Calculated properties

Crystal; Symmetry; Case; Theory; Remark; Result; measured
wurtzite SiGe; P63mc; +1.2% biaxial strain in the (11-20) plane; PET-OMAD-S (machine-learned potential); -; cell volume per atom 21.6 A^3/atom; -
Al5In; P2/m; +2.4% strain along [001], no Poisson relaxation; PBE; -; calculated bandgap 0.00 eV; -
Ga2TeSe; P-6m2; P = 1 GPa; HSE06@PBE; -; calculated bandgap 0.70 eV; GaTe0.5Se0.5 (alloy, monoclinic, C2/m): band gap 1.8 eV (nanostructure, photoluminescence)
FeTeO4; Cmmm; -; PBEsol; not the ground state; "modulus of rigidity (Hill average) 73.85 GPa; Hill-averaged Young's modulus 193.4 GPa; highest Γ-point phonon frequency of the simulation cell 566.0 cm⁻¹; largest local magnetic moment (spin contribution) 3.537 μB"; -
CuTlO; Cmcm; -; LDA; doubtful: the gap is so narrow that the bands may be inverted; harmonic average of the effective mass of holes over crystal directions 0.305 m_e; -
Nb4TaCrN6; P3m1; -; MACE-MPA-0 (machine-learned potential); -; lowest optical-branch frequency at the BZ center (negative for an imaginary mode) 47.30 cm⁻¹; -
SiSn; Cm; +2% biaxial strain in the (001) plane; PBEsol; doubtful; "electronic DOS in a window of about ±0.4 eV centered on the Fermi energy 0.426 states/eV per atom; strain energy 3.304 meV atom⁻¹"; -
Ruddlesden-Popper distrontium stannate; I4/mmm; -0.8% (110) biaxial strain; PBEsol; -; cell volume per atom 14.7 A^3/atom; -
lithium nitrate (LiNO3); R-3c; uniaxial strain ∥ [11-20]: +0.75%; PBEsol; without LO-TO splitting; maximum zone-center phonon frequency (no LO-TO splitting) 1410 cm⁻¹; unstrained LiNO3 (R-3c): highest zone-centre phonon 1385 cm⁻¹ (single crystal, polarized Raman spectroscopy)
Al3NP2; P3m1; -3% (0001) biaxial strain; PBE; -; lowest optical-branch frequency at the BZ center (negative for an imaginary mode) 87.82 cm⁻¹; -
spinel Rh2CdO4; -; -; TPSS; -; calculated bandgap 1.01 eV; -
melilite-type La2Si3N4O3; -; -; PBE; -; "elastic stiffness coefficient c13 85.90 GPa; elastic stiffness coefficient c33 234.5 GPa; elastic stiffness coefficient c44 70.65 GPa; ν (Hill average) 0.269; polycrystalline P-wave velocity 7.253 km/s; polycrystalline shear wave velocity 4.077 km/s"; -
AgSb2Au; Cmmm; P = 3 GPa; PBE; -; "electronic DOS in a window of about ±0.2 eV centered on the Fermi energy 0.383 states/eV per atom; mean magnitude of the group velocity on the Fermi surface 12.31 10⁵ m/s"; -
ideal beta-cristobalite germanium(IV) oxide; Fd-3m; -; PBE; -; cell volume per atom 21.2 A^3/atom; GeO2 (P42/mnm): volume 9.22 Å³/atom (diffraction)
SnTiCo; P63/mmc; -; PBEsol; doubtful: it includes the strain energy of another functional's geometry; heat of formation -0.37 eV/atom; -
NbW3O8; P2/m; -; PET-OMAD-S (machine-learned potential); -; cell volume per atom 11.1 A^3/atom; -